Simulation summary

Task: estimate the HSE06@PBE result for the (010) face of LaO₃Y (No. 11) (thickness t = 3.7 Å).
Answer: ionization potential 5.73 eV

Task: estimate the GGA-PBE result for the (112̄0) face of PdRuSi₄ (No. 166) (thickness t = 8.1 Å).
Answer: density of states within about 0.2 eV of the Fermi level 0.424 states/eV per atom

Task: estimate the RPBE result for K3NaSe2 (P-4m2) (remark: doubtful).
Answer: hole mass (harmonic mean over directions) 3.288 m_e

Task: estimate the LDA result for Sb at the Mo position (SbMo) (site 2 of 2) in MoN (No. 194) (sublattice concentration 1/16).
Answer: density of states within about 0.4 eV of the Fermi level 0.412 states/eV per atom

Q: What does PW91 give for the (100) face of CdGeTe₄Tl₂ (No. 121) (thickness t = 12.5 Å) (remark: doubtful: it includes the strain energy of another functional's geometry)?
A: The surface energy is 0.17 J/m².

Task: estimate the PBE0@PBE result for the (010) face of O₅Ta₂ (No. 65) (thickness t = 13.0 Å).
Answer: electron affinity 3.76 eV
Measurements on O5Ta2 (phase not stated) find an electron affinity of 3.3 eV.

Task: estimate the GGA-PBE result for a neutral F-site vacancy (VF) in rutile-type F₂Mn (24 atoms/cell).
Answer: mean outward shift of the defect site's first shell of neighbours -0.103 Å and largest shift of a host atom 0.122 Å

Q: What does rVV10 give for AlGa₂Sb₃ (No. 44) (remark: doubtful: it includes the strain energy of another functional's geometry)?
A: The formation energy is -0.13 eV per atom.

Q: What does GGA-PBE give for Sc at the Hf position (ScHf) in C₃HfTi₂ (No. 164) (sublattice concentration 1/4)?
A: The substitution energy is 1.10 eV.

Task: estimate the WC result for the (010) face of NbW (No. 65) (thickness t = 11.2 Å).
Answer: density of states within about 0.2 eV of the Fermi level 0.811 states/eV per atom

Task: estimate the r²SCAN result for the (100) face of orthorhombic Ge₂Mo (thickness t = 6.3 Å).
Answer: density of states within about 0.2 eV of the Fermi level 0.589 states/eV per atom

Q: What does GGA-PBE give for GaO₃Sc (No. 12) (remark: doubtful)?
A: The hole mass (harmonic mean over directions) is 1.412 m_e.

Task: estimate the HSE06@PBE result for CGe₂Si₅ (No. 82).
Answer: calculated widest gap near the Fermi level 0.876 eV and calculated gap between filled and empty levels 0.876 eV

Q: What does GGA-PBEsol give for the (010) face of O₆Pb₂TiZr (No. 38) (thickness t = 4.0 Å)?
A: The mean distance to the nearest neighbour is 1.983 Å, the distance between the film's outermost nuclei is 3.633 Å and the shortest distance between two atoms is 1.779 Å.

Q: What does r²SCAN give for low quartz (O₂Si) (remark: doubtful: it includes the strain energy of another functional's geometry)?
A: The formation energy is -3.05 eV per atom.
Experimentally, O2Si (P3121) has a formation enthalpy of -910.6 kJ/mol (298.15 K, CODATA key value).

Q: What does GGA-PBEsol give for the (100) face of AsNbSi (No. 129) (thickness t = 10.4 Å)?
A: The work function is 4.52 eV.